Simulation summary

ZrMoN$_{2}$ (#187) / SevenNet-0 (machine-learned potential) / average volume per atom 10.9 Å^3/atom
Lu4IrAuAg2 (R-3m), -1.2% uniaxial strain along [0001] / MACE-MPA-0 (machine-learned potential) / average volume per atom 21.2 Å^3/atom
BaLa$_{2}$ZrO$_{6}$ (#14), [010] axis strained uniaxially by -1% / DFT-PBEsol / average volume per atom 16.8 Å^3/atom
BaCd$_{2}$P$_{2}$ (#164) / DFT-r2SCAN / average volume per atom 25.7 Å^3/atom
Al$_{4}$NPAs$_{2}$ (#160), at 3 GPa / PET-OMAD-S (machine-learned potential) / average volume per atom 18.3 Å^3/atom
ordered GeZr$_{0.5}$Ti$_{0.5}$O$_{3}$ (#160) / optB88-vdW / average volume per atom 13.4 Å^3/atom
ordered LiCl$_{0.75}$Br$_{0.25}$ (#123) / SevenNet-0 (machine-learned potential) / average volume per atom 18.2 Å^3/atom
BiPSe$_{4}$ (#63) / PET-OMat-S (machine-learned potential) / average volume per atom 32.5 Å^3/atom
SmLuCl$_{6}$ (#174) / DFT-PBEsol / average volume per atom 23.1 Å^3/atom
ordered Hf$_{0.5}$Ti$_{0.5}$O$_{2}$ (#59) / DFT-PBEsol / average volume per atom 10.2 Å^3/atom
LiAg$_{2}$Ga (#225) / rSCAN / average volume per atom 15.6 Å^3/atom
half-Heusler TiPtSn (#216), (001)-plane biaxial strain: -1.5% / CHGNet 0.3.0 (machine-learned potential) / average volume per atom 19.9 Å^3/atom; vs expt.: unstrained TiPtSn (F-43m): volume 19.48 Å³/atom (diffraction)
Zr$_{2}$Ti$_{2}$NbN$_{5}$ (#71), (100)-plane biaxial strain: +1.5% / MACE-MPA-0 (machine-learned potential) / average volume per atom 11.2 Å^3/atom
Zr$_{2}$TiS$_{6}$ (#12) / DFT (LDA) / average volume per atom 19.6 Å^3/atom
ScGaO$_{3}$ (#12), [100] axis strained uniaxially by -3% / PET-OMat-S+D3(BJ) (machine-learned potential) / average volume per atom 11.8 Å^3/atom
Cd8SnSiGe2 (I4/mmm) / PET-OMat-S (machine-learned potential) / average volume per atom 24.8 Å^3/atom
SrGaSn (#194) / DFT-PBEsol / average volume per atom 27.5 Å^3/atom; vs expt.: volume 27.91 Å³/atom (diffraction)
WRuP$_{2}$ (#31) / DFT-PBEsol / average volume per atom 13.7 Å^3/atom
Cs2PbSe3 (C2/m) / MACE-MPA-0+D3(BJ) (machine-learned potential) / average volume per atom 40.0 Å^3/atom
alpha-Rh$_{2}$O$_{3}$ / DFT-PBE / average volume per atom 10.9 Å^3/atom
CsRbSnI$_{6}$ (#216), (111)-plane biaxial strain: +1.5% / DFT-PBEsol / average volume per atom 43.2 Å^3/atom
TaVO$_{5}$ (#10) / vdW-DF-cx / average volume per atom 12.5 Å^3/atom; vs expt.: TaVO5 (Pnma): volume 16.19 Å³/atom (diffraction)
ZrVN$_{2}$ (#187) / r2SCAN+rVV10 / average volume per atom 10.2 Å^3/atom
CsTlSnF$_{6}$ (#156) / DFT-PBE / average volume per atom 21.0 Å^3/atom
Sc$_{2}$BiAlO$_{6}$ (#146) / SevenNet-0 (machine-learned potential) / average volume per atom 12.1 Å^3/atom
TiNbRu2 (P4/mmm) / PET-OMat-S (machine-learned potential) / average volume per atom 15.3 Å^3/atom
ordered Si$_{0.5}$Sn$_{0.5}$ (#8), (001)-plane biaxial strain: +1.5% / DFT-r2SCAN / average volume per atom 27.4 Å^3/atom
face-centered tetragonal In / DFT (LDA) / average volume per atom 24.9 Å^3/atom; vs expt.: volume 26.02 Å³/atom (diffraction)
ordered Mo$_{0.5}$W$_{0.5}$O$_{3}$ (#99) / CHGNet 0.3.0 (machine-learned potential) / average volume per atom 14.5 Å^3/atom
Nb$_{5}$FeRh$_{10}$C$_{4}$ (#83) / DFT-PBE / average volume per atom 13.4 Å^3/atom
WRuN (#129), [100] axis strained uniaxially by +2.4% / DFT-r2SCAN / average volume per atom 11.6 Å^3/atom
Hf$_{3}$Nb$_{2}$N$_{5}$ (#166), [1-100] axis strained uniaxially by -1% / DFT-PBEsol / average volume per atom 10.9 Å^3/atom